Simulation summary

PNO [I212121], neutral O interstitial, 48-atom cell, from the pure elements by MACE-MPA-0 (machine-learned potential) -> formation energy 1.26 eV
SrLaAuGe [F-43m], neutral lanthanum vacancy, pure-element reservoirs, 32-atom supercell by PBEsol -> formation energy 2.83 eV
ordered Al0.25In0.75Br3 [C2] by PET-OMat-S+D3(BJ) (machine-learned potential) -> volume 30.5 Å³/atom
Pt7Ge [Fm-3m], neutral Pt vacancy (next to 12 Pt), 32-atom cell, Pt-rich by r2SCAN -> formation energy 0.86 eV
Nb3Te4 [P63/m], S substituting for Te (6-fold site), 1 in 16 by r2SCAN -> lattice constant a 10.74 Å, lattice constant c 3.619 Å, mean distance from the doped site to its 6 nearest neighbours 2.709 Å, change in volume per atom -2.493 %
Bi2Al4O9 [Pbam], P substituting for O (site 2 of 4), 1 in 18 by PBEsol+SOC (remark: doubtful: the k-mesh, or the interpolation on it, may be too coarse) -> net spin moment of the cell 0.499 μB, largest spin moment on one atom 0.135 μB
K2WCl4Br2 [I4/m], Mo substituting for W, 1 in 4 by r2SCAN -> lattice constant a 6.970 Å, lattice constant c 10.63 Å, mean distance from the doped site to its 6 nearest neighbours 2.486 Å, change in volume per atom 2.209 %
ordered In0.75Al0.25As [Cm], neutral antisite indium on the arsenic sublattice (site 4 of 8), pure-element reservoirs, 48-atom supercell by PBEsol (remark: doubtful: it relaxed to a cell whose proportions differ from the given one's by over 8%) -> formation energy 2.05 eV
Hf3RhCo2 [P4/mmm], (101) surface, 11.9 Å film by r2SCAN -> density of states within about 0.2 eV of the Fermi level 0.492 states/eV per atom, spin polarisation near the Fermi level 40.77 %, largest spin moment on one atom 1.523 μB
NbMo4Pt2Cu [P-4m2], neutral Nb-on-Pt antisite, 32-atom cell, from the pure elements by r2SCAN -> formation energy 1.09 eV
SiC [P3m1], sulfur dopant on a carbon site (site 2 of 5), 1 out of 20 by PBEsol+D3(BJ) (remark: doubtful: it includes the strain energy of another functional's geometry) -> substitution energy 1.85 eV
FePt4Ni4 [I4/mmm], neutral nickel vacancy, pure-element reservoirs, 27-atom supercell by MACE-MPA-0 (machine-learned potential) -> formation energy 1.34 eV
CsAsF4 [C2] by HSE06 (remark: doubtful) -> hole mass (harmonic mean over directions) 5.621 m_e
Ti4Ag3Au5 [Imm2] by r2SCAN (remark: doubtful: the cell and its end members may not have kept one structure) -> energy of mixing from TiAg2 and TiAu2 in the P4/nmm structure -12.06 meV/atom
Rh5Si3 [Pbam] by r2SCAN -> lattice constant a 5.354 Å, lattice constant b 10.24 Å, lattice constant c 3.866 Å, density 9.379 g/cm³, mean distance to the nearest neighbour 2.366 Å, shortest distance between two atoms 2.339 Å [measured: a = 5.32, b = 10.13, c = 3.9 Å (X-ray diffraction, on the paper's own axes), density 9.562 g/cm³ (X-ray)]
Sr2SnO4 [Cmce] by HSE06 -> calculated band gap 4.67 eV [measured: optical gap 4.6 eV (roughly, at an unstated temperature, by optical absorption)]
H2HgNBr [Pmma] by rev-vdW-DF2 -> electron effective mass 0.49 m_e
thortveitite-type In2Si2O7, gallium dopant on an indium site, 1 out of 8 by HSE06 -> substitution energy -0.17 eV
Sr2PdAg3Sb4 [P-4m2], nickel dopant on a silver site (5-fold site), with 16.7% nickel by HSE12 -> density of states within about 0.4 eV of the Fermi level 0.306 states/eV per atom
CdInAsS [R3m], (11-20) facet, 10.6 Å thick film by EV93 -> electron affinity 3.61 eV
Ag2GaSnSe4 [I-4], neutral antisite gallium on the tin sublattice, pure-element reservoirs, 40-atom supercell by optB88-vdW (remark: doubtful: it includes the strain energy of another functional's geometry) -> formation energy -1.25 eV
CsSiTe3 [Cc], P substituting for Si (site 1 of 2), 1 in 8 by MACE-MPA-0 (machine-learned potential) -> substitution energy 0.87 eV
Cs2TlTiBr6 [I4/mmm], Cl substituting for Br, 1 in 18 by r2SCAN -> net spin moment of the cell 3 μB, largest spin moment on one atom 0.948 μB
Sr4Cu2Al3 [C2/m], (110) facet, 7.8 Å thick film by HSEsol -> calculated band gap 0.00 eV
Pt2B [P63/mmc], Ni substituting for Pt, 1 in 16 by HSE06 -> substitution energy 0.27 eV
ordered InP0.5Sb0.5 [Amm2], (110) facet, 9.1 Å thick film by N12 (remark: doubtful: it includes the strain energy of another functional's geometry) -> surface energy 0.15 J/m2
InAu3Sn [Pmmn], (100) facet, 11.1 Å thick film by PBEsol+D3(BJ) (remark: doubtful) -> density of states within about 0.2 eV of the Fermi level 0.438 states/eV per atom
CaCu3Ir4O12 [Im-3], gallium dopant on a copper site, 1 out of 6 by PBEsol -> density of states within about 0.4 eV of the Fermi level 0.573 states/eV per atom
Ti3CN2 [Cmcm], (001) facet, 8.5 Å thick film by PBEsol -> surface energy 1.58 J/m2
CaLaRh2 [P4/mmm], neutral Rh-on-La antisite, 32-atom cell, from the pure elements by PET-OMat-S (machine-learned potential) -> formation energy 2.79 eV
La4RhIn [C2/c], (001) surface, 11.2 Å film by r2SCAN -> mean distance to the nearest neighbour 2.909 Å, distance between the film's outermost nuclei 10.51 Å, shortest distance between two atoms 2.667 Å
ScZrPSe [R3m], (11-20) facet, 7.3 Å thick film by r²SCAN+rVV10 -> density of states within about 0.2 eV of the Fermi level 0.574 states/eV per atom